DFT results

compound  space group  case  theory  remark  result  measured
ScAg5  C2/m  -  SG4  -  calculated electronic band gap 0.00 eV  -
wurtzite ZnTe  -  ε_[11-20] = -1%, uniaxial  PET-OMAD-S+D3(BJ) (machine-learned potential)  -  volume per atom 26.9 Å³ per atom  unstrained ZnTe (P63mc): volume = 27.59 Å³/atom (diffraction)
TiFe2Al  P4/mmm, no. 123  -  DFT (PBEsol)  without LO-TO splitting  highest-frequency Γ mode without LO–TO splitting 366 cm^-1  -
InGaS3  Cmc2_1, no. 36  (010) in-plane biaxial strain of -2.4%  mTASK  -  calculated electronic band gap 3.41 eV  unstrained InGaS3 (P61): band gap = 2.73 eV (imaging spectroscopic ellipsometry)
TiSnPtSe6  R3, no. 146  in the unit cell of TiSnPtS6  TASK  -  calculated electronic band gap 0.40 eV  -
NbMo2Se4Te2  P-6m2, no. 187  ε_[11-20] = +0.8%, uniaxial  r2SCAN+D3(BJ)  -  mean strain normal to the load axis -0.241 %  -
Pb5ZnSTe5  P3m1, no. 156  -  PBEsol+U  -  volume per atom 38.7 Å³ per atom  -
Al4Fe2IrRh  P4/mmm, no. 123  -  DFT (PBEsol)  -  volume per atom 12.4 Å³ per atom  -
Pt3Ni5  I-4m2, no. 119  -  DFT (PBEsol)  -  ΔE_f -0.07 eV per atom  -
SrGeP2O8  C2/m  +1.2% biaxial strain in the (001) plane  DD-r2SCANH  -  photon energy at which the absorption coefficient reaches 10 μm⁻¹ 9.485 eV; R at 589 nm 4.839 %; real part of the complex refractive index at 589 nm 1.564; optical extinction coefficient at a wavelength of 589 nm 0.000; real part of the complex refractive index at 193 nm 1.649; optical extinction coefficient at a wavelength of 193 nm 0.000  -
SrGaSiH  P3m1, no. 156  -  rev-vdW-DF2  doubtful  hole effective mass (harmonic mean over directions) 0.593 m_e  -
AuScO2  R-3m, no. 166  -  r2SCAN+D3(BJ)  -  min. optical phonon freq. at Γ (imag. as negative) 112.5 cm^-1; mean high-frequency relative permittivity 6.700; directionally averaged long-wavelength refractive index 2.588  -
SOBr2  P2_1/m, no. 11  -  MACE-MPA-0+D3(BJ) (machine-learned potential)  without LO-TO splitting  highest-frequency Γ mode without LO–TO splitting 1111 cm^-1  -
C6H18AlCl3N2  Pnma, no. 62  ε_[100] = +1%, uniaxial  optB88-vdW  doubtful  hole effective mass (harmonic mean over directions) 3.195 m_e  -
Ca2MgO3  P-3m1, no. 164  -  MACE-MPA-0 (machine-learned potential)  -  B_0 115 GPa  -
CrTi2HfN4  R3m  -  DFT (r2SCAN)  -  magnetic moment 0.27 μB/atom  -
L12 CrPd3  Pm-3m, no. 221  (001) in-plane biaxial strain of -0.8%  DFT (PBEsol)  -  density of states within about 0.4 eV of the Fermi energy 1.145 states/eV per atom; maximum site-projected spin moment 2.994 μB; strain energy E_s 1.176 meV atom⁻¹; mean in-plane stress σ_∥ (positive = tensile) -1.744 GPa  -
Ag7In  Fm-3m, no. 225  -  hybrid DFT (HSE06)  -  min. optical phonon freq. at Γ (imag. as negative) 65.45 cm^-1  -
RbKOsO2F4  Cm  -  hybrid DFT (HSE06)  -  calculated electronic band gap 3.22 eV  -
IrNi5  P-62m, no. 189  (0001) in-plane biaxial strain of +0.75%  DFT-LDA  -  density of states within about 0.2 eV of the Fermi energy 1.713 states/eV per atom; spin polarization near the Fermi level -43.66 %; maximum site-projected spin moment 0.666 μB; MAE per atom (> 0 for easy axis) 0.520 meV atom⁻¹; magnetocrystalline anisotropy energy per unit volume (positive values favor an easy axis) 7.658 MJ/m³; orbital contribution to the magnetic moment of the most magnetic element 0.002 μB  -
TlRhSe2  R-3m, no. 166  -  DFT (PBEsol)  -  ρ 8.841 g/cm^3; mean nearest-neighbour (NN) spacing 2.670 Å; lattice parameter along the a axis 3.797 Å; mean Tl-site bond distance (CN = 6) 3.171 Å  -
chalcopyrite MgSiN2  -  (001) in-plane biaxial strain of +2.4%  WC  doubtful  hole effective mass (harmonic mean over directions) 2.198 m_e  -
CsAsCl6  R-3m, no. 166  -  PET-MAD-S 1.6 (machine-learned potential)  without LO-TO splitting  highest-frequency Γ mode without LO–TO splitting 330 cm^-1  -
LaSH  P-6m2  -  DFT (PBEsol)  -  volume per atom 17.6 Å³ per atom  -